Computed values

[MACE-MPA-0 (machine-learned potential)] Co10NiCu (P3m1), +1.6% biaxial strain in the (0001) plane: atomic volume = 11.2 Å3/atom
[DFT (LDA)] SnZnS2 (tin zinc sulfide) (#160), (0001) biaxial strain, ε = -2.4%: atomic volume = 22.1 Å3/atom
[PET-OMat-S (machine-learned potential)] SnTi2Sr2BaO9 (#156): atomic volume = 13.1 Å3/atom
[PET-OMAD-S (machine-learned potential)] Ti3W3Al2C4 (P3m1): atomic volume = 12.0 Å3/atom
[DFT (LDA)] ordered Zn0.25Cd0.25Hg0.5S0.5Te0.5 (#156), (0001) biaxial strain, ε = +2%: atomic volume = 28.0 Å3/atom
[DFT-PBE] HfTiVN3 (hafnium titanium vanadium nitride) (#156), (10-10) biaxial strain, ε = +1.6%: atomic volume = 10.3 Å3/atom
[GFN1-xTB (tight binding)] ordered AlAs0.75Sb0.25 (#8): atomic volume = 22.5 Å3/atom
[DFT-PBE] Pt5SbPb (P4/mmm): atomic volume = 18.9 Å3/atom
[r²SCAN+rVV10] zinc-blende GeC (F-43m): atomic volume = 11.8 Å3/atom
[vdW-DF-cx] NaLiNbS2 (P3m1): atomic volume = 19.6 Å3/atom
[MACE-MPA-0 (machine-learned potential)] Ba2SrTi3O9 (barium strontium titanium oxide) (#99), (100) biaxial strain, ε = +3%: atomic volume = 13.6 Å3/atom
[DFT-PBEsol] Cu2CdSnO4 (copper cadmium tin oxide) (#164): atomic volume = 14.4 Å3/atom
[PET-MAD-S 1.6 (machine-learned potential)] ordered Cd0.25Zn0.75S0.5Te0.5 (#35), (010) biaxial strain, ε = -2%: atomic volume = 24.7 Å3/atom
[SevenNet-0 (machine-learned potential)] SiSn2GeO8 (Cmm2): atomic volume = 10.7 Å3/atom
[Stillinger-Weber (force field)] tiemannite (mercury selenide): atomic volume = 28.1 Å3/atom [measured: volume 28.07 Å³/atom (diffraction)]
[PET-OMat-S (machine-learned potential)] Pd2CoNiO4 (palladium cobalt nickel oxide) (#12): atomic volume = 10.9 Å3/atom
[DFT (LDA)] TiSiC2 (P63mc): atomic volume = 11.4 Å3/atom
[PET-OMAD-S (machine-learned potential)] W2MoO9 (tungsten molybdenum oxide) (#65): atomic volume = 15.0 Å3/atom
[DFT-r2SCAN] Ta (Im-3m), +1.6% uniaxial strain along [110]: atomic volume = 18.2 Å3/atom [measured: unstrained Ta (Im-3m): volume 18.06 Å³/atom (diffraction)]
[DFT-PBEsol] CdF2 (P6222): atomic volume = 31.6 Å3/atom [measured: CdF2 (Fm-3m): volume 13.03 Å³/atom (diffraction)]
[CHGNet 0.3.0+D3(BJ) (machine-learned potential)] zinc-blende InSb (F-43m), +0.8% uniaxial strain along [111]: atomic volume = 35.2 Å3/atom [measured: unstrained InSb (F-43m): volume 33.98 Å³/atom (diffraction)]
[SevenNet-l3i5 (machine-learned potential)] Sr2HfRuO6 (strontium hafnium ruthenium oxide) (#87), under uniaxial strain of +0.8% in the [100] direction: atomic volume = 13.3 Å3/atom
[PET-OMat-S (machine-learned potential)] Sc3BSn (Pm-3m), -1% uniaxial strain along [111]: atomic volume = 20.1 Å3/atom [measured: unstrained Sc3BSn (Pm-3m): volume 19.10 Å³/atom (diffraction)]
[PBE+D3] ordered HgSe0.25Te0.5S0.25 (#39): atomic volume = 31.5 Å3/atom
[DFT-PBEsol] Pr2O3 (praseodymium(III) oxide) (#164), under uniaxial strain of +0.5% in the [0001] direction: atomic volume = 14.5 Å3/atom [measured: unstrained Pr2O3 (P321): volume 15.40 Å³/atom (diffraction)]
[PET-MAD-S 1.6 (machine-learned potential)] Cu3Au-type SnPd3: atomic volume = 16.1 Å3/atom [measured: volume 15.71 Å³/atom (diffraction)]
[DFT-PBE] NiCoB2 (nickel cobalt boride) (#11): atomic volume = 7.9 Å3/atom
[DFT-PBE] Hf3NbO8 (hafnium niobium oxide) (#25), under uniaxial strain of -1.5% in the [001] direction: atomic volume = 11.0 Å3/atom
[rigid-ion Morse (force field)] ZrGe3O8 (P2/m): atomic volume = 10.2 Å3/atom
[PET-MAD-S 1.6 (machine-learned potential)] Cu4SnAs4 (copper tin arsenide) (#215): atomic volume = 20.5 Å3/atom
[DFT-r2SCAN] c-boron nitride, under uniaxial strain of -2.4% in the [110] direction: atomic volume = 5.8 Å3/atom [measured: unstrained BN (F-43m): volume 5.91 Å³/atom (diffraction)]
[DFT-PBEsol] W2MoSi6 (tungsten molybdenum silicide) (#12), (001) biaxial strain, ε = -0.5%: atomic volume = 13.3 Å3/atom